formula, symmetry, case, lab value, method, remark, result
Mg3ZnCd, Imm2, at 1 GPa, -, r²SCAN, -, a-axis length 4.586 Å; unit cell dimension b 7.884 Å; cell parameter along the c axis 5.636 Å; density 4.086 g/cm^3; mean nearest-neighbour distance 2.718 Å; shortest Mg–X distance (X in the first shell) 2.688 Å
orthorhombic ScZr3, Pmm2, on the lattice of YZr3, -, r²SCAN, "doubtful: the average over energy may be far from the value at the Fermi level itself, and can even change the other way", electronic density of states near the Fermi level (within about 0.2 eV) 0.903 states/eV per atom; mean magnitude of the group velocity on the Fermi surface 2.603 10⁵ m/s
orthorhombic CoNiAgIr, Pmm2, "+1% uniaxial strain along [010], other dimensions held", -, vdW-DF-cx, -, electronic density of states near the Fermi level (within about 0.2 eV) 1.421 states/eV per atom; mean magnitude of the group velocity on the Fermi surface 1.991 10⁵ m/s; spin polarization P close to the Fermi level -45.60 %; maximum spin magnetic moment on a single atom 1.649 μB
orthorhombic Li2PbGeSe2S2, Fmm2, -, -, HSE06, -, highest Gamma-point phonon wavenumber of the calculated cell 393.8 cm^-1; mixing energy relative to Li2PbGeSe4 and Li2PbGeS4 in the I-42m structure 6.051 meV atom⁻¹
hexagonal CsCdSb, P63/mmc, -, -, TM, -, volume 39.1 Å³/atom
orthorhombic HgZnTe2, Pmc21, -, -, PET-OMat-S (machine-learned potential), -, volume 33.0 Å³/atom
tetragonal TiCuAl2, P4/mmm, -, -, EAM (force field), doubtful: it relaxed to a cell whose proportions differ from the given one's by over 8%, volume 15.8 Å³/atom
hexagonal LaAuAl, P-62m, on the lattice of LaNiAl, -, LDA, doubtful, electronic density of states near the Fermi level (within about 0.2 eV) 0.376 states/eV per atom
cubic Ba2YAsO6, Fm-3m, -, -, PET-OMat-S (machine-learned potential), -, compression modulus 136 GPa
Ba2ZnAu, P3m1, -, -, r²SCAN, -, "electronic density of states near the Fermi level (within about 0.2 eV) 1.062 states/eV per atom; direction-averaged Drude plasma frequency 2.722 eV; ħω_p,ab 2.598 eV; ħω_p,c 2.953 eV; orientationally averaged ρλ figure of merit 21.16 10⁻¹⁶ Ω m²; ρλ figure of merit for basal-plane transport 23.45 10⁻¹⁶ Ω m²"
orthorhombic ZrB (zirconium monoboride), Cmcm, -, -, PBEsol, -, enthalpy of formation -0.73 eV atom⁻¹
TaNbAg, P4/nmm, -, -, PBEsol, -, "ρλ figure of merit for basal-plane transport 10.33 10⁻¹⁶ Ω m²; bulk resistivity × MFP, c direction 12.46 10⁻¹⁶ Ω m²; Poisson's ratio (Hill) 0.367; longitudinal wave velocity of the polycrystalline aggregate 4.505 km s⁻¹; v_t (polycrystal) 2.066 km s⁻¹; Θ_D (elastic) 268.2 K"
monoclinic Mg4GeS2O3, Cm, -, -, LAK, -, electron effective mass m* 0.49 m₀
PtB2O4, C2/c, -, -, PBEsol, -, theoretical energy band gap 0.00 eV
Nb (niobium metal), -, -, volume = 17.98 Å³/atom (diffraction), EAM (force field), -, volume 18.1 Å³/atom
Pt2AgZn, P4/mmm, at 6 GPa, -, vdW-DF2, -, volume 16.6 Å³/atom
cubic Re3Sn, Pm-3n, -, -, r²SCAN, -, electronic density of states near the Fermi level (within about 0.2 eV) 0.985 states/eV per atom
tetragonal NaCuHgSnSe4, I-4, "+2.4% biaxial strain in the (110) plane, other dimensions held", -, PBEsol+U, -, theoretical energy band gap 0.00 eV
NiCu2Al, P4/mmm, -, -, EAM (force field), -, Hill shear modulus 20.41 GPa; isotropic Young's modulus in the Voigt–Reuss–Hill (VRH) scheme 56.19 GPa; elastic modulus C11 87.34 GPa; elastic modulus C12 68.94 GPa; elastic modulus C13 71.44 GPa; elastic modulus C33 85.18 GPa
Heusler MnFe2Si, -, +0.8% biaxial strain in the (110) plane, -, HSE06, doubtful, E_strained − E_unstrained -84.37 meV atom⁻¹; direction-averaged in-plane stress σ_ip (positive for tension) -8.274 GPa
SrPtAs, Fdd2, -, -, r²SCAN, -, a-axis length 6.097 Å; unit cell dimension b 6.098 Å; cell parameter along the c axis 14.96 Å; density 8.540 g/cm^3; mean nearest-neighbour distance 2.748 Å; average distance d_avg from Pt to the 3 nearest atoms 2.492 Å
tetragonal GdVO4 (gadolinium vanadate), P4/nbm, "-3% uniaxial strain along [110], other dimensions held", -, optB86b-vdW+U+SOC, -, total magnetic moment per atom 1.16 μB/atom
MgCd4S2Se3, R3m, -, -, PBEsol+D3, -, theoretical energy band gap 0.98 eV
rhombohedral Ca2Ni3Au, R-3m, -, -, r²SCAN+rVV10, -, enthalpy of formation -0.27 eV atom⁻¹
tetragonal ZnCdSe2, P4/mmm, -, -, r²SCAN, without LO-TO splitting, highest optical phonon frequency at Γ 179 cm^-1
YSc2In3N6, P-3m1, -, -, rMS-RPBEl, -, volume 12.8 Å³/atom
cubic HfAuAl, F-43m, -, -, LDA, -, electron effective mass m* 0.32 m₀
rhombohedral Be5STe4, R3m, +2% biaxial strain in the (10-10) plane, -, HSEsol, -, theoretical energy band gap 2.15 eV
orthorhombic Cs2KMoBr3F3, Fmm2, -, -, PBEsol+DMFT, -, largest persistent d-electron local moment in the paramagnet 2.867 μB; largest instantaneous d-shell moment m_inst 3.006 μB
tetragonal CaAg2Se2, I4/mmm, -, -, MS2, -, volume 21.8 Å³/atom
InGa2AlSb4, Pmm2, -, -, r²SCAN, -, frequency of the lowest Γ-point optical mode (negative values denote imaginary frequencies) 43.26 cm^-1; average lattice thermal conductivity at room temperature 16.77 W m-1 K-1; mean κ_lat of the monoisotopic crystal at room temperature 16.97 W m-1 K-1
monoclinic Ta2CuPdAl2, C2/m, -, -, HSE06, -, volume 15.0 Å³/atom